DFT results

MnCo (space group Pm-3m, No. 221), +1.2% isotropic strain within the (110) plane
functional: PBEsol
remark: without LO-TO splitting
highest Γ-point phonon frequency: 275 cm^-1

wurtzite zinc selenide, +2% isotropic strain within the (11-20) plane
functional: PBEsol
remark: without LO-TO splitting
highest Γ-point phonon frequency: 205 cm^-1
measured: unstrained ZnSe (zinc blende, F-43m): highest zone-centre phonon = 205 cm⁻¹ (powder, 300 K, Raman scattering)

full-Heusler FeCo2Ge, under uniaxial strain of -0.8% in the [111] direction
functional: PBEsol
remark: without LO-TO splitting
highest Γ-point phonon frequency: 262 cm^-1

Sc2InGaN4 (space group Pm, No. 6), at the lattice parameters of Sc2InAlN4
functional: SevenNet-l3i5 (machine-learned potential)
remark: without LO-TO splitting
highest Γ-point phonon frequency: 620 cm^-1

C2H6Zn (space group P21/c), at 2 GPa
functional: PET-OMat-S+D3(BJ) (machine-learned potential)
remark: without LO-TO splitting
highest Γ-point phonon frequency: 3082 cm^-1

Pd7Ir (space group Fm-3m, No. 225)
functional: HSE06
remark: without LO-TO splitting
highest Γ-point phonon frequency: 241 cm^-1

B2CS (space group I-42d, No. 122)
functional: PET-OMAD-S (machine-learned potential)
remark: without LO-TO splitting
highest Γ-point phonon frequency: 1006 cm^-1

Au2Ga2Se3Te (space group C2)
functional: r²SCAN
remark: without LO-TO splitting
highest Γ-point phonon frequency: 237 cm^-1

Zr5In (space group P-62m, No. 189)
functional: PBEsol
remark: without LO-TO splitting
highest Γ-point phonon frequency: 182 cm^-1

Pt2CuIn (space group Fm-3m, No. 225)
functional: PET-OMat-S (machine-learned potential)
remark: without LO-TO splitting
highest Γ-point phonon frequency: 171 cm^-1

ScInO3 (space group P63/mmc)
functional: HSE06
remark: without LO-TO splitting
highest Γ-point phonon frequency: 651 cm^-1

CSi3 (space group P-6m2, No. 187), +0.75% isotropic strain within the (0001) plane
functional: PBEsol
remark: without LO-TO splitting
highest Γ-point phonon frequency: 744 cm^-1

ordered Mg0.75Hg0.25S (space group Cmmm, No. 65), +1.8% shear, axes [100] and [010]
functional: PBEsol
remark: without LO-TO splitting
highest Γ-point phonon frequency: 320 cm^-1

Cd5SSeTe3 (space group R3m, No. 160)
functional: PBEsol
remark: without LO-TO splitting
highest Γ-point phonon frequency: 268 cm^-1

Hf2C (space group P-3m1, No. 164)
functional: PBEsol
remark: without LO-TO splitting
highest Γ-point phonon frequency: 579 cm^-1

SiO2 (space group P-3m1)
functional: LDA
remark: without LO-TO splitting
highest Γ-point phonon frequency: 853 cm^-1
measured: SiO2 (P42/mnm): highest zone-centre phonon = 966.2 cm⁻¹ (Raman)